First-principles data

crystal, symmetry, case, theory, remark, result, expt.
Ti2Mn2Ir2GaAl, P-4m2, -, PET-OMat-S (machine-learned potential), -, K0 212 GPa, -
CuRh2NbTi, No. 40, same cell size and shape as TiNbCo2Cu, HSE06 hybrid DFT, -, density of states within about 0.4 eV of the Fermi energy 0.501 states/eV per atom, -
BeCaP2Te3Se3, No. 1, -, PET-MAD-S 1.6+D3(BJ) (machine-learned potential), -, ΔEf -0.53 eV atom⁻¹, -
Cd5SeTe4, No. 119, -, Stillinger-Weber (force field), -, second-order elastic constant C44 25.29 GPa; Poisson's ratio νH in the Hill approximation 0.292; polycrystalline P-wave velocity 3.538 km/s; vt (polycrystal) 1.917 km/s; Debye temperature from elastic constants 199.2 K, -
TaNb4Mo5, P4/mmm, -, PET-OMat-S (machine-learned potential), without LO-TO splitting, highest phonon wavenumber at q = 0 (without LO–TO splitting) 247 cm-1, -
BaSiBr6, No. 225, -, DFT (PBEsol), -, GH 5.34 GPa; Hill Young's modulus EH 14.69 GPa; second-order elastic constant C11 49.84 GPa; second-order elastic constant C12 4.39 GPa; second-order elastic constant C44 0.72 GPa, -
Al2CoFe4, No. 166, same cell size and shape as Fe4CoGa2, r2SCAN meta-GGA, -, net magnetization 1.46 μ_B/atom, -
La4SiGeBr4, No. 10, applied [100]–[010] shear of +1.2%, r2SCAN+D3(BJ), doubtful, orientationally averaged effective hole mass (harmonic average) 0.936 m0, -
SrVCoP2, I-4m2, -, MACE-MPA-0 (machine-learned potential), -, ΔEf -0.84 eV atom⁻¹, -
TiWAl6, C2/m, -, EAM (force field), doubtful: it relaxed to a cell whose proportions differ from the given one's by over 8%, GH 25.60 GPa; Hill Young's modulus EH 69.53 GPa; Poisson's ratio νH in the Hill approximation 0.358; polycrystalline P-wave velocity 4.879 km/s; vt (polycrystal) 2.296 km/s; Debye temperature from elastic constants 300.3 K, -
AlIr6Zr, No. 123, uniaxial [001] strain of -2%, r2SCAN meta-GGA, -, density of states within about 0.2 eV of the Fermi energy 0.752 states/eV per atom; elastic strain energy 4.168 meV atom⁻¹; uniaxial stress σ (positive in tension) -4.635 GPa, -
Al4AuCuSc6, No. 139, -, DFT-LDA, -, density of states within about 0.4 eV of the Fermi energy 0.741 states/eV per atom, -
PdTiGe, No. 189, -, r2SCAN+SOC, -, volume 15.5 Å^3/atom, "volume = 15.52 Å³/atom (293 K, diffraction)"
Bi4As2Se3, P-3m1, +0.75% uniaxial strain along [1-100], HSE06+D3, -, volume 27.9 Å^3/atom, -
RbDyO2, R-3m, -, r2SCAN meta-GGA, -, ΔEf -2.88 eV atom⁻¹, -
C20H8N2S4, No. 14, at a pressure of 2 GPa, DD-RSH-CAM, -, theoretical energy band gap 3.33 eV, -
CoGe2, P42/mnm, "+3% biaxial strain in the (001) plane, other dimensions held", DFT-LDA, -, density of states within about 0.2 eV of the Fermi energy 0.570 states/eV per atom, -
La2Rh4PtBi3, P-4m2, -, AM05, -, volume 21.5 Å^3/atom, -
C22H18O2, No. 2, at a pressure of 2 GPa, rVV10, doubtful, electron effective mass m* 4.89 m0, -
W2Nb2CN2, No. 1, -, r2SCAN+SOC, doubtful: it includes the strain energy of another functional's geometry, energy relative to the ordered Imm2 structure -17.18 meV atom⁻¹, -
Al2MgGeO6, No. 146, -, DD-PBE0, -, theoretical minimum direct band gap 7.597 eV, -
Cu4NiCo5, No. 156, -, HSE06 hybrid DFT, -, net magnetization 1.04 μ_B/atom, -
SrBa3Ge2O6, No. 164, under biaxial strain of -1% in the (10-10) plane, PET-OMat-S (machine-learned potential), -, volume 19.3 Å^3/atom, -
Cs2N3I, No. 127, -, rSCAN, doubtful, orientationally averaged effective hole mass (harmonic average) 4.382 m0, -